Simulation summary

Experiment gives unstrained ZnSnP2 (I-42d) a band gap of 1.66 eV. zinc tin diphosphide [P-4m2] ((001) plane strained biaxially by -0.8%) was studied in PBEsol, where its calculated band-gap energy equals 0.51 eV.
Within r²SCAN, Sc₂InP [C2/m] is found to have a density of states N(E) averaged over approximately EF ± 0.4 eV of 0.479 states/eV per atom and a highest Gamma-point phonon wavenumber of the calculated cell of 357.0 cm⁻¹.
Fe2Ga2S5 [P-3m1] was studied in HSE06 (remark: not the ground state), where its max. atomic spin moment ms equals 3.626 Bohr magnetons.
Ca₂Pd₃Cu [R-3m] (in the unit cell of Ca₂Pd₃Ag) was studied in PBEsol, where its ρ × λ parallel to the c axis equals 14.31 10⁻¹⁶ Ω m².
In₂Ga₂Al₃N₇ [R3m] was studied in r²SCAN, where its formation energy per atom equals -0.80 eV atom⁻¹.
Tl2CdZnF6 [P4/mmm] (at 2 GPa) was studied in PET-MAD-S 1.6 (machine-learned potential), where its mean atomic volume equals 15.2 A^3/atom.
Within PET-MAD-S 1.6 (machine-learned potential), KTaN₂ [I-42d] (remark: without LO-TO splitting) is found to have a top zone-centre optical mode of 941 cm⁻¹.
Within r²SCAN, Ba₂In₃Sn [Cm] (in the unit cell of Sr₂In₃Sn) is found to have an electrical resistivity at 300 K of 114.3 micro-ohm cm.
CdY₂O₄ [Cmcm] was studied in MACE-MPA-0 (machine-learned potential), where its mean atomic volume equals 14.4 A^3/atom.
Measurements on unstrained ZnTe (zincblende, F-43m) find a band gap of 2.3 eV. ZnTe [F-43m] (-1.5% biaxial strain in the (001) plane) was studied in DD-RSH-CAM, where its calculated minimum direct band gap equals 2.640 eV.
Within r²SCAN, KCaBiI₆ [P312] (+1.6% (0001) biaxial strain, out-of-plane dimension fixed) is found to have a calculated band-gap energy of 3.21 eV.
SrAuPtSi₂ [I-4m2] was studied in HSE06, where its formation energy per atom equals -0.66 eV atom⁻¹.
Within r²SCAN+SOC, ordered In₀.₅Sc₁.₅NAs [P3m1] is found to have a density of states N(E) averaged over approximately EF ± 0.2 eV of 0.389 states/eV per atom.
Within PBEsol, Nb2Pd [P4/nmm] (at 2 GPa) is found to have a density of states N(E) averaged over approximately EF ± 0.2 eV of 0.816 states/eV per atom.
Within r²SCAN, AlB₂As₃ [I-4m2] (pressurized to 5 GPa) is found to have a min. optical phonon freq. at Γ (imag. as negative) of 106.8 cm⁻¹ and a κL perpendicular to c at 300 K of 124.1 W/(m K).
Within HSE06, YAg₂Al [P6₃/mmc] (remark: doubtful: it includes the strain energy of another functional's geometry) is found to have a formation energy per atom of -0.35 eV atom⁻¹.
TaAsS [P2₁/c] was studied in SevenNet-0 (machine-learned potential) (remark: doubtful: it relaxed to a cell whose proportions differ from the given one's by over 8%), where its formation energy per atom equals -0.62 eV atom⁻¹.
Within r²SCAN, Sc4CB [P2/m] (on the lattice of Sc4CN) is found to have a mean nearest-neighbour distance of 2.231 Å and a mean B-site bond distance (CN = 6) of 2.318 Å.
Within HSE06, YCoBN [P4/nmm] (remark: without LO-TO splitting) is found to have a top zone-centre optical mode of 893 cm⁻¹.
Within r²SCAN, HfZrMoRh [P4mm] is found to have a mean atomic volume of 17.8 A^3/atom.
In the lab, CaH2 (Pnma) shows a volume of 11.98 Å³/atom (diffraction). alpha-calcium dihydride was studied in PET-OMAD-S (machine-learned potential), where its mean atomic volume equals 11.4 A^3/atom.
Within PET-MAD-S 1.6+D3(BJ) (machine-learned potential), MgV2O6 [C2/m] (+1.6% biaxial strain in the (001) plane) is found to have a ΔE vs. the undeformed cell of 1.745 meV/atom and an average in-plane stress (σxx + σyy)/2 (tensile > 0) of 1.448 GPa.
Within r²SCAN+rVV10, Cs3TaSe2Po2 [Fmm2] is found to have a calculated band-gap energy of 1.92 eV.
Within vdW-DF3-opt1, ZnCuGaAl [Cmme] (remark: doubtful: it includes the strain energy of another functional's geometry) is found to have a formation energy per atom of 0.00 eV atom⁻¹.